Simulation summary

TaGaN₂ (P3m1)
functional: r2SCAN+D3(BJ)-ATM
DOS within ~0.2 eV of E_F: 0.409 states/eV per atom
average electron speed at the Fermi level: 3.986 10⁵ m/s
direction-averaged Drude plasma frequency: 3.994 eV
intraband plasma frequency ω_p (E ∥ ab): 3.603 eV
intraband plasma frequency ω_p (E ∥ c): 4.679 eV
orientation-averaged ρλ product: 13.44 10⁻¹⁶ Ω m²

hcp yttrium
functional: AM05
DOS within ~0.2 eV of E_F: 1.940 states/eV per atom
average electron speed at the Fermi level: 2.660 10⁵ m/s

MgSc₂C₂ (P3̄m1)
functional: PBEsol
DOS within ~0.2 eV of E_F: 0.059 states/eV per atom

Ni₃Sn₂Te₂ (R3̄m)
functional: PW91
DOS within ~0.2 eV of E_F: 0.663 states/eV per atom

α-hafnium
functional: PBEsol
DOS within ~0.2 eV of E_F: 0.789 states/eV per atom
direction-averaged Drude plasma frequency: 4.235 eV
intraband plasma frequency ω_p (E ∥ ab): 4.154 eV
intraband plasma frequency ω_p (E ∥ c): 4.391 eV
orientation-averaged ρλ product: 13.60 10⁻¹⁶ Ω m²
basal-plane ρλ: 15.06 10⁻¹⁶ Ω m²

hcp zirconium, at 2 GPa
functional: PBEsol
DOS within ~0.2 eV of E_F: 1.015 states/eV per atom
average electron speed at the Fermi level: 3.410 10⁵ m/s
direction-averaged Drude plasma frequency: 4.271 eV
intraband plasma frequency ω_p (E ∥ ab): 4.082 eV
intraband plasma frequency ω_p (E ∥ c): 4.626 eV
orientation-averaged ρλ product: 11.94 10⁻¹⁶ Ω m²

L12 Ag₃In
functional: PBE
remark: doubtful
DOS within ~0.2 eV of E_F: 0.315 states/eV per atom

CsCl-type ScAg
functional: r2SCAN
DOS within ~0.2 eV of E_F: 0.715 states/eV per atom
average electron speed at the Fermi level: 5.260 10⁵ m/s
direction-averaged Drude plasma frequency: 5.382 eV
orientation-averaged ρλ product: 9.853 10⁻¹⁶ Ω m²

A15 Mo₃Al, constrained to the Mo₃Si lattice
functional: PBE
remark: doubtful
DOS within ~0.2 eV of E_F: 0.389 states/eV per atom

BAlNP (Pmm2)
functional: PBEsol
DOS within ~0.2 eV of E_F: 0.175 states/eV per atom
average electron speed at the Fermi level: 8.369 10⁵ m/s
direction-averaged Drude plasma frequency: 5.690 eV
orientation-averaged ρλ product: 14.00 10⁻¹⁶ Ω m²

MgCNi3 (Pm-3m), +1% biaxial strain in the (001) plane
functional: PBE
DOS within ~0.2 eV of E_F: 0.884 states/eV per atom
energy relative to the unstrained structure: 2.326 meV atom⁻¹
mean biaxial stress (tension positive): 3.342 GPa

TaRu₃ (Pm3̄m)
functional: PBEsol
DOS within ~0.2 eV of E_F: 1.109 states/eV per atom
average electron speed at the Fermi level: 4.753 10⁵ m/s
G_VRH: 149.1 GPa
Young's modulus (Voigt–Reuss–Hill average): 384.9 GPa
elastic modulus C11: 445.4 GPa
elastic modulus C12: 236.5 GPa

L12 ScAl3 (Pm-3m)
functional: PBEsol
DOS within ~0.2 eV of E_F: 0.316 states/eV per atom
G_VRH: 73.48 GPa
Young's modulus (Voigt–Reuss–Hill average): 174.0 GPa
elastic modulus C11: 185.2 GPa
elastic modulus C12: 44.98 GPa
elastic modulus C44: 75.81 GPa
observed: shear modulus 68 GPa, Young's modulus 166 GPa (L1_2, 298 K)

Ga₃N₂As (I4̄m2)
functional: PBEsol
DOS within ~0.2 eV of E_F: 0.095 states/eV per atom
G_VRH: 56.44 GPa
Young's modulus (Voigt–Reuss–Hill average): 147.4 GPa
elastic modulus C11: 200.8 GPa
elastic modulus C12: 88.16 GPa
elastic modulus C13: 102.1 GPa

ScNi (Pm3̄m)
functional: LDA
DOS within ~0.2 eV of E_F: 0.620 states/eV per atom
average electron speed at the Fermi level: 6.287 10⁵ m/s

HfNbC₂ (P4/mmm), constrained to the TaNbC₂ lattice
functional: PBEsol
DOS within ~0.2 eV of E_F: 0.284 states/eV per atom
average electron speed at the Fermi level: 7.282 10⁵ m/s

L12 Pt₃Sn
functional: r2SCAN
DOS within ~0.2 eV of E_F: 0.275 states/eV per atom
average electron speed at the Fermi level: 3.241 10⁵ m/s

zirconium monosulfide (P4/nmm)
functional: PW91+SOC
DOS within ~0.2 eV of E_F: 0.621 states/eV per atom
average electron speed at the Fermi level: 5.420 10⁵ m/s

Pb2ZnSTe2 (P-3m1), on the lattice of Pb2SnSTe2
functional: LDA
DOS within ~0.2 eV of E_F: 0.021 states/eV per atom

iridium
functional: PBEsol
DOS within ~0.2 eV of E_F: 0.909 states/eV per atom
average electron speed at the Fermi level: 7.951 10⁵ m/s
G_VRH: 242.3 GPa
Young's modulus (Voigt–Reuss–Hill average): 601.5 GPa
elastic modulus C11: 643.3 GPa
elastic modulus C12: 258.6 GPa
observed: shear modulus 210 GPa (fcc, 293 K), Young's modulus 517 GPa (polycrystal, annealed), C11 599.47 GPa (single crystal, 298 K), C12 242 GPa (single crystal, 300 K)

NbRh3 (Pm-3m), on the lattice of HfRh3
functional: PBEsol
DOS within ~0.2 eV of E_F: 0.589 states/eV per atom
average electron speed at the Fermi level: 5.078 10⁵ m/s
direction-averaged Drude plasma frequency: 5.505 eV
orientation-averaged ρλ product: 9.586 10⁻¹⁶ Ω m²

metallic lithium (Fm3̄m)
functional: vdW-DF2
DOS within ~0.2 eV of E_F: 0.492 states/eV per atom
average electron speed at the Fermi level: 7.866 10⁵ m/s
G_VRH: 5.79 GPa
Young's modulus (Voigt–Reuss–Hill average): 15.42 GPa
elastic modulus C11: 17.09 GPa
elastic modulus C12: 14.39 GPa
observed: Li (Im-3m): shear modulus 4.4 GPa (Voigt-Reuss-Hill average of measured elastic constants), Young's modulus 7.82 GPa (acoustic pulse-echo)

AlB2-type tantalum diboride
functional: PBEsol
DOS within ~0.2 eV of E_F: 0.333 states/eV per atom
average electron speed at the Fermi level: 8.816 10⁵ m/s
G_VRH: 214.8 GPa
Young's modulus (Voigt–Reuss–Hill average): 526.5 GPa
elastic modulus C11: 631.3 GPa
elastic modulus C12: 149.5 GPa
observed: shear modulus 228 GPa (powder), Young's modulus 478 GPa (ceramic, 298 K, extrapolated to zero porosity)

TaMo (Pm3̄m), constrained to the WMo lattice
functional: r2SCAN
DOS within ~0.2 eV of E_F: 0.526 states/eV per atom
average electron speed at the Fermi level: 8.778 10⁵ m/s
direction-averaged Drude plasma frequency: 8.533 eV
orientation-averaged ρλ product: 6.576 10⁻¹⁶ Ω m²